DFT results

| compound | space group | system | theory | remark | computed band gap [eV] | lab value |
|---|---|---|---|---|---|---|
| Cd4Te3S | Pm-3m | - | PBEsol | - | 0.00 | - |
| Co5AgAl6 intermetallic | Cmmm | - | LAK | - | 0.00 | - |
| Mn2SeTe | P3m1 | - | HISS | not the ground state | 1.62 | Mn2SeTe (alloy, P63mc): band gap = 2.7 eV (film, UV-visible optical transmission) |
| cadmium scandium tin oxide (CdSc2SnO6) | R3 | - | PBEsol | - | 2.62 | - |
| C10H18 | P21/c | at 2 GPa | LDA | - | 5.96 | - |
| gold tribromide (AuBr3) | P21/c | on the lattice of AuCl3 | HLE17 | - | 0.32 | - |
| C8H6BrN3O2 | P-1 | at 4 GPa | r2SCAN0 | - | 4.26 | - |
| hexagonal close-packed aluminium | - | +1.6% uniaxial strain along [0001], other dimensions held | r2SCAN | - | 0.00 | unstrained Al (Fm-3m): band gap = 0 eV (a metal, no gap) |
| In3Al4P4As3 | R3m | at 4.5 GPa | HSE06 | - | 1.19 | - |
| TiPd7 intermetallic | Fm-3m | at 3 GPa | r2SCAN | - | 0.00 | - |
| cotunnite (lead dichloride) | Pnma | +1.5% shear strain between [010] and [100] | evGW@r2SCAN | - | 5.79 | unstrained PbCl2 (orthorhombic, Pnma): band gap = 4.86 eV (5 K, from n=1 and n=2 excitons, assumed hydrogenic, exciton series) |
| GeTiS2Te2 | P-3m1 | - | HSE06 | - | 0.00 | - |
| magnesium vanadium oxide (MgV2O5) | Cmcm | - | r2SCAN | - | 1.26 | - |
| tetragonal Nb5Ge3 | - | -0.5% biaxial strain in the (100) plane | HSE06 | - | 0.00 | unstrained Nb5Ge3 (I4/mcm): band gap = 0 eV (a metal, no gap) |
| PbSi5Se8 | C2/m | - | rVV10 | - | 0.00 | - |
| Te2PtS6 | C2/m | - | LDA | - | 0.59 | - |
| YIn2Hf3C5N | P1 | - | WC | - | 0.00 | - |
| In3BN2P2 | P3m1 | -3.6% biaxial strain in the (0001) plane | PBEsol | - | 0.00 | - |
| cobalt palladium selenide (Co2PdSe4) | P1 | P1 order | HSE06 | - | 0.00 | - |
| Cr2W5 intermetallic | C2/m | +2.4% biaxial strain in the (010) plane, other dimensions held | r2SCAN | - | 0.00 | - |
| 2H-cadmium(II) iodide | - | - | rev-vdW-DF2 | - | 2.18 | band gap = 3.48 eV (an indirect gap, at 77 K, by optical absorption, on a single crystal) |
| MnCo2Pd8 | C2/m | - | r2SCAN | - | 0.00 | - |
| scandium copper oxide (ScCuO3) | Pbcm | on the lattice of YCuO3 | HSE06 | - | 2.16 | - |
| Fe4CoAl2 intermetallic | R-3m | on the lattice of Fe4CoGa2 | PBEsol+DMFT | - | 0.00 | - |